Simulation summary

formula; space group; method; result; experimental value
rock-salt cesium fluoride; -; PBEsol; theoretical E_g^dir 5.64 eV; -
kesterite-type copper zinc germanium selenide; -; PBE; theoretical VBM–CBM gap 0.0 eV; band gap = 1.38 eV (powder, diffuse reflectance)
rock-salt tantalum carbide; -; r2SCAN-L; cell volume per atom 11 Å³/atom; volume = 11.04 Å³/atom (diffraction)
pentaniobium trisilicide; I4/mcm, tetragonal; vdW-DF-cx; E_f -0.7 eV/atom; formation enthalpy = -516 kJ/mol (give or take 0.025, at 298 K)